Computed values

Al₄Cu₃YO₁₂ [Im3̄] was studied in r2SCAN, where its calculated direct band gap equals 1.57 eV.
AlGaAu₂O₄ [P3̄m1] was studied in HSE06, where its calculated direct band gap equals 2.65 eV, its calculated SOC-corrected band gap equals 1.33 eV, its density ρ equals 9.94 g cm⁻³ and its E_hull (compound itself excluded from the hull) equals 45 meV/atom.
BeSe [R3m] was studied in HSE06, where its calculated direct band gap equals 5.06 eV. Measurements on BeSe (zincblende, F-43m) find a smallest direct gap of 5.5 eV (direct gap at zone centre).
Within HSE06, AlInSe₃ [Cc] is found to have a calculated direct band gap of 2.18 eV and a calculated SOC-corrected band gap of 2.14 eV.
Within HSE06, VInBa₂O₆ [Fm3̄m] is found to have a calculated direct band gap of 3.16 eV.
Within HSE06, Be4Se3S [Pmn21] is found to have a calculated direct band gap of 4.39 eV.
SnLi₂F₆ [P3̄1m] was studied in HSE06, where its calculated direct band gap equals 7.87 eV.
HgMg₂Se₂ [P3c1] was studied in HSE06, where its calculated direct band gap equals 1.13 eV and its calculated SOC-corrected band gap equals 1.05 eV.
Within HSE06, Si₃SbAs₂ [C2/m] is found to have a calculated direct band gap of 1.50 eV and a calculated SOC-corrected band gap of 1.40 eV.
Within HSE06, Sc3InO6 [Ia-3] is found to have a calculated direct band gap of 4.80 eV, a density ρ of 4.72 g cm⁻³ and an E_hull (compound itself excluded from the hull) of 20 meV/atom.
SnPbO₄ [Pbcn] was studied in HSE06, where its calculated direct band gap equals 1.01 eV.
CaGe₂S₅ [Cmce] was studied in HSE06, where its calculated direct band gap equals 3.10 eV.
Within HSE06, Sr2TiGeO6 [P4/mmm] is found to have a calculated direct band gap of 3.55 eV and a calculated SOC-corrected band gap of 3.04 eV.
orthorhombic GaLaO₃ was studied in HSE06, where its calculated direct band gap equals 5.56 eV, its calculated SOC-corrected band gap equals 5.45 eV, its density ρ equals 7.23 g cm⁻³ and its E_hull (compound itself excluded from the hull) equals 14 meV/atom. Experimentally, it has a band gap of 4.4 eV (orthorhombic perovskite), a band gap of 4.4 eV and a density of 7.208 g/cm³ (perovskite, from unit-cell volume).
LiBiO₄H₂ [P2₁/c] was studied in HSE06, where its calculated direct band gap equals 2.38 eV.
Within HSE06, ScAgS₂ [P3m1] is found to have a calculated direct band gap of 3.09 eV and a calculated SOC-corrected band gap of 2.54 eV.
W₂ScTlO₈ [P3̄m1] was studied in HSE06, where its calculated direct band gap equals 5.28 eV and its calculated SOC-corrected band gap equals 5.15 eV.
β-MoMgO₄ [C2/m] was studied in HSE06, where its calculated direct band gap equals 5.23 eV. In the lab, it shows a band gap of 4.97 eV (single crystal, optical absorption edge).
weberite-type Ag₂Te₂O₇ was studied in HSE06, where its calculated direct band gap equals 0.70 eV and its calculated SOC-corrected band gap equals 0.65 eV.
GaCuRbSb₂O₈ [P4₂/m] was studied in HSE06, where its calculated direct band gap equals 2.90 eV.
Within r2SCAN, Nd3Ac5O12 [P3m1] (remark: 4f levels left out) is found to have a calculated direct band gap of 4.29 eV and a calculated SOC-corrected band gap of 4.02 eV.
Within r²SCAN+rVV10, Hg₂Ba₉Te₉ [P4/mmm] is found to have a calculated direct band gap of 0.58 eV.
Within HSE06, Ba3Hf2O7 [I4/mmm] is found to have a calculated direct band gap of 5.29 eV and a calculated SOC-corrected band gap of 5.17 eV.
tetragonal WO₃ [P4/ncc] was studied in r²SCAN+U, where its calculated direct band gap equals 1.80 eV. In the lab, WO3 (P21/c) shows a smallest direct gap of 3.5 eV (direct optical gap, photoelectrochemical).